Compound	Space group	Case	Theory	Remark	top zone-centre optical mode [cm⁻¹]	experimental value
ordered Sc0.5Ga0.5N	P3m1, No. 156	-	DFT (PBEsol)	without LO-TO splitting	617	-
gallium monoselenide (GaSe)	-	nanosheet	PET-MAD-S 1.6 (machine-learned potential)	without LO-TO splitting	299	-
ordered W0.5Mo0.5	Cmme, No. 67	biaxial ε∥ = +1.6%, (001) plane	SevenNet-0 (machine-learned potential)	without LO-TO splitting	154	-
GaAl2B2As5	Imm2, No. 44	uniaxial strain ∥ [100]: -2%	r2SCAN meta-GGA	without LO-TO splitting	623	-
LiCoOSe	R3m, No. 160	external pressure of 4.5 GPa	DFT (PBEsol)	without LO-TO splitting	425	-
RbMg2AsSe	I-4m2, No. 119	-	DFT (PBE)	without LO-TO splitting	309	-
MoIrSi	F-43m, No. 216	at the lattice parameters of MoCoSi	DFT (PBE)	without LO-TO splitting	386	-
CaPt2P2	I4/mmm, No. 139	-	PET-OMat-S (machine-learned potential)	without LO-TO splitting	326	-
3R-MoSSe	R3m, No. 160	biaxial ε∥ = -1%, (0001) plane	GFN1-xTB (tight binding)	doubtful: it relaxed to a cell whose proportions differ from the given one's by over 8%; without LO-TO splitting	368	MoSSe (Janus 2H-type monolayer, P3m1): highest zone-centre phonon 441 cm⁻¹ (monolayer, 298 K, Raman)
Zn2SSe	P3m1	-	DFT-LDA	without LO-TO splitting	322	-
PbSnSSe	R3m, No. 160	-	DFT (PBE)	without LO-TO splitting	181	-
L12 TiPd3	Pm-3m	on the lattice of TiZn3	MACE-MPA-0 (machine-learned potential)	without LO-TO splitting	214	-